First-principles data

Calculations on a neutral Ga interstitial in Ga3NP2 in I-4m2 (30-atom cell, from the pure elements) with HSE06 hybrid DFT (remark: doubtful: it includes the strain energy of another functional's geometry) yield a formation energy of 1.67 eV. Calculations on a neutral Sb interstitial in Sr2Ag4SbAs3 in P-4m2 (30-atom cell, from the pure elements) with HSE06 hybrid DFT (remark: doubtful: it includes the strain energy of another functional's geometry) yield a formation energy of 1.93 eV. As measured, undoped MoMgO4 (C2/m) has a band gap of 4.97 eV (single crystal, optical absorption edge). Calculations on indium incorporated on the molybdenum sublattice (In(Mo)) in wolframite-type MoMgO₄ in P2/c (1-in-4 replacement) with HSE06 hybrid DFT yield a theoretical widest gap near the Fermi level of 1.975 eV, a theoretical gap between filled and empty levels of 1.975 eV, a net spin moment of the cell of 3 μB and a largest spin moment on one atom of 0.834 μB. With r2SCAN+D3(BJ), we obtain for Sn₆Pd₄La in I4̄2m a density of states within about 0.4 eV of the Fermi level of 0.468 states/eV per atom. With DFT (PBEsol), we obtain for PtPdCaGe₂ (100) in P4/nmm (6.5-Å-thick slab) a work function of 4.14 eV. With vdW-DF-C09, we obtain for Co substituting for Ni (site 1 of 3) in Pt5Ni3Si8 in Pm (1 in 6) a density of states within about 0.4 eV of the Fermi level of 0.264 states/eV per atom. With r2SCAN meta-GGA, we obtain for Ga₂Fe₃Nb (101̄0) in P3̄m1 (7.1-Å-thick slab) a net magnetic moment of 1.05 μB/atom. Calculations on NaKPH (112̄0) in P3m1 (9.9-Å-thick slab) with HSE06 hybrid DFT yield a theoretical band gap of 1.44 eV.